Computed values

GaAl2B3N6 (Amm2), at 1 GPa; LDA; mean atomic volume: 10.7 Å³/atom
Ga5As4Sb (R3m), +2.4% uniaxial strain along [0001]; PET-OMat-S (machine-learned potential); E_strain: 4.555 meV atom⁻¹; uniaxial stress (tension positive): 2.430 GPa
ordered CdSe0.375Te0.625 (No. 6), uniaxially strained by -3.6% along [010]; r2SCAN; E_strain: 6.050 meV atom⁻¹; uniaxial stress (tension positive): -1.574 GPa
TiNbN2 (No. 12); LDA; E_f: -1.77 eV atom⁻¹
Cs2AgBiCl6 (No. 225), external pressure of 4 GPa; PET-OMAD-S (machine-learned potential); mean atomic volume: 27.4 Å³/atom [observed: Cs2AgBiCl6 (Fm-3m) at ambient pressure: volume 31.43 Å³/atom (293 K, diffraction)]
SnF4 (No. 139); r²SCAN+D3(BJ); mean atomic volume: 12.8 Å³/atom [observed: volume 13.01 Å³/atom (diffraction)]
Ni2HgSe3 (P-3m1); PET-OMat-S (machine-learned potential); C44: 10.44 GPa; Poisson's ratio (Voigt–Reuss–Hill average): 0.321; longitudinal sound velocity vl (polycrystalline): 2.924 km s⁻¹; speed of sound (shear waves, polycrystal): 1.501 km s⁻¹; Debye temperature from elastic constants: 184.9 K
NaGdO2 (No. 141), +3% biaxial strain parallel to (001), zero out-of-plane strain; PBE; net magnetization: 1.75 μ_B/atom
ordered Cd0.5Zn0.5S0.5Se0.5 (No. 156); GLLB-SC; computed electronic band gap: 2.42 eV [observed: Cd0.5Zn0.5S0.5Se0.5 (wurtzite, P63mc): band gap 2.43 eV (film, 300 K, optical transmission)]
Sn3S5Se (P3m1), at 1.5 GPa; LDA; mean atomic volume: 21.2 Å³/atom
HfTi2Si3C6 (No. 157); SCAN (remark: doubtful); electron band mass: 0.35 m_0
natrite (Na2CO3), (001) plane strained biaxially by +0.75%; PBE; computed minimum vertical band gap: 3.874 eV
TiCu (No. 187); LDA; E_f: 0.09 eV atom⁻¹ [observed: TiCu (P4/nmm): formation enthalpy -19.2 kJ/mol (powder, high-temperature calorimetry)]
ScNi2 (No. 227), (001) plane strained biaxially by +0.5%; PBEsol; mean atomic volume: 13.2 Å³/atom [observed: unstrained ScNi2 (Fd-3m): volume 13.84 Å³/atom (diffraction)]
ordered CdS0.5Te0.5 (No. 156), (0001) plane strained biaxially by -0.75%; SCAN; computed minimum vertical band gap: 0.345 eV
MgCd5Se3Te3 (No. 156); PBEsol (remark: without LO-TO splitting); highest Γ-point phonon frequency: 254 cm-1